DFT-r2SCAN gives GaAlAs2 (space group P3m1) an electron effective mass of 0.13 m_e. DFT-r2SCAN gives SrTa2O6 (strontium metatantalate) (space group P4/mmm, #123) (+1% isotropic strain within the (001) plane) (remark: doubtful) an electron effective mass of 0.44 m_e. DFT-HSE06 gives AgGaClBr3 (space group P1, #1) an electron effective mass of 0.42 m_e. rVV10 predicts that C6H9N3S2 (space group P21, #4) has an electron effective mass of 1.92 m_e. MS2 gives a two-dimensional (2D) nanosheet of BiSbTe3 an electron effective mass of 0.10 m_e. vdW-DF2 predicts that Bi2O2Se (bismuth oxyselenide) (space group I4/mmm, #139) (remark: doubtful: the gap is so narrow that the bands may be inverted) has an electron effective mass of 0.16 m_e. Experimentally, it has an electron mass of 0.37 m_e (along c). rev-vdW-DF2 predicts that ZnAl2Se4 (zinc aluminum selenide) (space group R-3m, #166) (ε_biax = +3% in the (0001) plane, all other strains zero) has an electron effective mass of 0.14 m_e. DFT (LDA) gives Pb2AlNbO6 (space group Fm-3m, #225) an electron effective mass of 0.56 m_e. PBEsol+D3 gives SOBr2 (space group P21/m, #11) (remark: doubtful) an electron effective mass of 2.57 m_e. DFT-r2SCAN gives MgAlInHfO6 (space group R3, #146) an electron effective mass of 0.41 m_e. rVV10 gives C20H14N2 (space group P-1) (at 1 GPa) an electron effective mass of 2.82 m_e. DFT-r2SCAN predicts that calcite-type iron(III) borate (uniaxial [0001] strain of +1%) (remark: doubtful) has an electron effective mass of 3.68 m_e.